When SnGe7 (tin germanide) (P-43m) is calculated with GFN1-xTB (tight binding), the ν_VRH is 0.311, the Vickers hardness H_V from an empirical formula is 4.536 GPa, the polycrystalline longitudinal elastic wave velocity v_l is 4.602 km s⁻¹, the transverse elastic wave velocity in the polycrystal is 2.410 km s⁻¹ and the Debye temperature (elastic) is 273.9 K.
When the Ir-Rh-Al compound IrRhAl2 (P4/mmm) (+1% biaxial strain in the (001) plane) is calculated with r2SCAN, the volume is 13 Å³ per atom.
When FeSe (iron selenide) (P4/nmm) (-1.5% biaxial strain in the (001) plane) is calculated with rev-vdW-DF2 (remark: doubtful), the strain along the (001) plane normal is 1.406 %.
When NbVO4 (niobium vanadium oxide) (Cmmm) (+1.5% uniaxial strain along [001]) is calculated with r2SCAN, the magnetic moment per atom is 0.3 μ_B/atom.
When unstrained Rb3NbO8 (I-42m) is measured, a = 7.061, c = 8.063 Å (single crystal, single-crystal X-ray diffraction). We ran r2SCAN on Rb3NbO8 (rubidium niobium oxide) (I-42m) (-0.5% biaxial strain in the (100) plane) and found that its length of lattice vector c is 7.931 Å, its mass density is 3.975 g/cm³, its average distance from each atom to its closest neighbor is 1.867 Å, its minimum first-shell distance around O is 1.496 Å and its largest O–ligand distance in the first coordination shell is 1.496 Å.
We ran PBE on Y3TlZnP4 (P-43m) (+1.6% uniaxial strain along [111], other dimensions held) and found that its average distance from each atom to its closest neighbor is 2.644 Å, its minimum first-shell distance around Zn is 2.495 Å and its largest Zn–ligand distance in the first coordination shell is 2.497 Å.
When Y2Sc3N5 (R-3m) is calculated with r2SCAN, the volume is 13 Å³ per atom.
We ran PBE on Na3As-type Rb3As (P63/mmc) (+1% biaxial strain in the (0001) plane) and found that its volume is 46 Å³ per atom.
When H2 O3 Te1 (P1) is calculated with AM05, the computed smallest direct gap is 3.650 eV.
We ran rev-vdW-DF2 on Mo1 Se3 Te1 Zr1 (P3m1) (-1.6% biaxial strain in the (0001) plane) and found that its computed band gap E_g is 0.0 eV.
When Sn3Si7 (R3m) is calculated with LDA (remark: without LO-TO splitting), the highest-frequency Γ mode without LO–TO splitting is 488 1/cm.
When Al3 As1 Sb2 (Imm2) (on the lattice of Ga3AsSb2) is calculated with PBE, the average distance from each atom to its closest neighbor is 2.560 Å and the avg. NN distance at the Al site (4 neighbors) is 2.627 Å.
In the lab, Nb (Im-3m) at ambient pressure shows a volume of 17.98 Å³/atom (diffraction). We ran GFN1-xTB (tight binding) on Nb (Im-3m) (at 3 GPa) and found that its volume is 19 Å³ per atom.
When AgCuO4 (silver copper oxide) (Imma) (+2% uniaxial strain along [010]) is calculated with PBE, the density of states within about 0.4 eV of the Fermi energy is 0.727 states/eV per atom, the DOS spin polarization near E_F is -2.82 %, the largest atomic spin magnetic moment is 0.070 μ_B, the strain energy E_s is 1.725 meV per atom and the stress along the uniaxial loading direction (positive for tension) is 2.097 GPa.
We ran rev-vdW-DF2 on CoNiGeSi (Pmn21) (-2.25% uniaxial strain along [100]) and found that its computed band gap E_g is 0.0 eV.
We ran PBE+D4 on In2 S1 Se1 (P-6m2) and found that its E_form is -0.5 eV atom⁻¹.